SnP2S6 (space group R3, #146) | r2SCAN0 | theoretical band gap 3.2 eV [expt.: band gap 2.3 eV (layered rhombohedral R3, single crystal, UV-Vis-NIR transmission)]
wolframite NiWO4 | r2SCAN+rVV10 (remark: without LO-TO splitting) | ω_max(Γ) 878 1/cm [expt.: highest zone-centre phonon 887 cm⁻¹ (powder, Raman scattering)]
celestite (SrSO4) | HSE06 hybrid DFT | formation energy -2.3 eV atom⁻¹ [expt.: formation enthalpy -1453.2 kJ/mol (celestite, 298 K)]
rock-salt YS | HSEsol | formation energy -2.3 eV atom⁻¹